First-principles data

| compound | symmetry | case | method | remark | result | experiment |
|---|---|---|---|---|---|---|
| Ba$_{3}$SrPb$_{2}$S$_{8}$ | C2 | keeping the Ba$_{3}$SrSn$_{2}$S$_{8}$ lattice | PBEsol | - | minimum optical phonon frequency ω$_{min}$ at the Γ point (imaginary modes negative) 47.38 cm⁻¹; relative permittivity ε$_{r}$ (electronic contribution, averaged over directions) 6.721; directionally averaged long-wavelength refractive index 2.592 | - |
| YC | Cmcm | on the lattice of YB | HSE03 | - | minimum optical phonon frequency ω$_{min}$ at the Γ point (imaginary modes negative) -620.7 cm⁻¹ | - |
| Mg2Zn2SeTe3 | Cm | - | PBEsol | - | minimum optical phonon frequency ω$_{min}$ at the Γ point (imaginary modes negative) 37.96 cm⁻¹ | - |
| 4H-SnS2 | P63mc | at 4 GPa | r2SCAN+D3(BJ) | - | minimum optical phonon frequency ω$_{min}$ at the Γ point (imaginary modes negative) 42.37 cm⁻¹; lattice thermal conductivity at 300 K, averaged over x, y and z 13.42 W/mK; κ$_{L}$ (⊥ c, 300 K) 17.47 W/mK; lattice contribution to the c-axis thermal conductivity at 300 K 5.328 W/mK; isotropic average of the lattice thermal conductivity tensor at 300 K in the absence of isotopic disorder 13.93 W/mK | SnS2 (P-3m1): thermal conductivity 3.45 W/(m K) (nanostructure, 16 nm, in the basal plane, 295 K, microfabricated thermoelectric measurement platform) |
| SnGeSi$_{4}$ | P3m1 | ε_[0001] = +1.6%, uniaxial | r²SCAN | - | minimum optical phonon frequency ω$_{min}$ at the Γ point (imaginary modes negative) 42.75 cm⁻¹ | - |
| Sr$_{2}$CoZnO$_{2}$Se$_{2}$ | P3m1 | - | r²SCAN | not the ground state | minimum optical phonon frequency ω$_{min}$ at the Γ point (imaginary modes negative) 58.05 cm⁻¹ | - |
| CdZn5Te6 | R3m | - | PBEsol | - | minimum optical phonon frequency ω$_{min}$ at the Γ point (imaginary modes negative) 23.01 cm⁻¹ | - |
| CaTiPt$_{2}$Sn | I$\bar{4}$m2 | - | PBEsol | - | minimum optical phonon frequency ω$_{min}$ at the Γ point (imaginary modes negative) 77.06 cm⁻¹ | - |